Computed values

Task: estimate the r2SCAN-L result for GaMgRu (Pmmm).
Answer: mean atomic volume 18 Å³ per atom

Q: What does MACE-MPA-0 (machine-learned potential) give for Nb₅V (Cmmm) (at 7.5 GPa) (remark: without LO-TO splitting)?
A: The highest optical phonon frequency at Γ is 238 cm^-1.

Q: What does PBEsol give for Ag₂CaLa (Fm3̄m)?
A: The mean density of states in a window of roughly ±0.2 eV centred on EF is 0.748 states/eV per atom and the mean carrier speed at the Fermi energy is 4.384 10⁵ m/s.

Task: estimate the HSE06 result for Mg2TiO4 (Imma).
Answer: mean atomic volume 11 Å³ per atom

Task: estimate the HSE06 result for CdSe₃Zn₂ (P3m1).
Answer: calculated band gap Eg 1.8 eV

Task: estimate the r2SCAN0+SOC result for Cd₄S₂SeTe (R3m) (-0.75% uniaxial strain along [1-100]).
Answer: calculated Eg (direct) 1.336 eV, ΔE vs. the undeformed cell 0.242 meV atom⁻¹ and uniaxial stress (+ tensile, − compressive) -0.365 GPa

Q: What does r2SCAN give for LaPd5Al2 (I4/mmm)?
A: The softest optical mode frequency at q = 0 (negative if unstable) is 76.73 cm^-1.

Task: estimate the PBEsol result for AgSSeY (R3m).
Answer: Debye temperature from elastic constants 218.2 K

Q: What does vdW-DF-C09 give for cubic KO₃Ta (-2.4% uniaxial strain along [001])?
A: The ΔE vs. the undeformed cell is 11.15 meV atom⁻¹ and the uniaxial stress (+ tensile, − compressive) is -12.09 GPa.

Task: estimate the PBEsol+DMFT result for Au₆Nb₂Ta (R3̄m) (at 6 GPa).
Answer: largest screened d-shell local moment in the paramagnetic phase 0.119 μB, largest instantaneous d-electron local moment 1.759 μB and ratio of the quasiparticle effective mass to the band mass 1.079

Task: estimate the HSE06 result for BaCuLa₂ (P4mm).
Answer: formation enthalpy 0.0 eV per atom

Q: What does HSE06 give for C49 Si₂Zr (at 6 GPa) (remark: without LO-TO splitting)?
A: The highest optical phonon frequency at Γ is 473 cm^-1.

Task: estimate the PBEsol result for Cl₆InKLi₂ (R3̄) (remark: without LO-TO splitting).
Answer: highest optical phonon frequency at Γ 321 cm^-1

Task: estimate the LDA result for CGe₂Si₇ (R3m).
Answer: mean atomic volume 18 Å³ per atom

Q: What does r2SCAN give for Ag₃CuIn₂ (Pm)?
A: The mean atomic volume is 18 Å³ per atom.

Task: estimate the rVV10 result for FeGa2S4 (C2/m).
Answer: mean atomic volume 19 Å³ per atom
As measured, FeGa2S4 (P-3m1) has a volume of 19.91 Å³/atom (diffraction).

Task: estimate the AM05 result for AgMg₄Pd (P4/mmm).
Answer: mean atomic volume 19 Å³ per atom

Task: estimate the MGGAC result for MgO₈P₂Sn (C2/m) (remark: doubtful).
Answer: hole effective mass mh* harmonically averaged over directions 2.087 mₑ

Q: What does MACE-MPA-0 (machine-learned potential) give for GeNiSn₂Sr (I4mm) (remark: without LO-TO splitting)?
A: The highest optical phonon frequency at Γ is 225 cm^-1.

Task: estimate the AM05 result for BiO₄P (Cmcm) (at 8 GPa).
Answer: calculated band gap Eg 3.9 eV
Experiment gives BiO4P (phase not stated) at ambient pressure a band gap of 3.85 eV.

Task: estimate the MACE-MPA-0 (machine-learned potential) result for Mg₂Pd₃Sc (P4/mmm).
Answer: formation enthalpy -0.8 eV per atom

Q: What does HSE06 give for AlN₂Sc (C2/m)?
A: The calculated Eg (direct) is 3.541 eV.

Task: estimate the PET-OMAD-S+D3(BJ) (machine-learned potential) result for CuI (C2/m).
Answer: softest optical mode frequency at q = 0 (negative if unstable) -63.01 cm^-1

Task: estimate the rSCAN result for Zn6S3Se2Te (P3m1) (+0.75% biaxial strain in the (0001) plane).
Answer: calculated Eg (direct) 0.766 eV